SevenNet-0 (machine-learned potential) run on potassium strontium zirconium oxide (KSrZr2O6) (P4/mmm) finished: volume = 15.0 Å³ per atom
vdW-DF-cx run on LaBr2I (R-3m) finished: volume = 33.3 Å³ per atom
r2SCAN run on Ba3Sb2O8 (R-3m), biaxially strained by -2.4% in the (0001) plane finished: volume = 17.0 Å³ per atom
PBEsol run on NaH2N (Pmmn) finished: volume = 9.4 Å³ per atom; vs measured: NaH2N (Fddd): volume 11.79 Å³/atom (diffraction)
PET-OMat-S (machine-learned potential) run on intermetallic ScHfGa6 (P4/mmm) finished: volume = 17.5 Å³ per atom
N12 run on beryllium cadmium telluride (BeCd3Te4) (I-42m) finished: volume = 30.8 Å³ per atom
LDA run on AlSeI (C2/m) finished: volume = 30.3 Å³ per atom
WC run on Ag2Ga2STe3 (C2), at a pressure of 4.5 GPa finished: volume = 25.4 Å³ per atom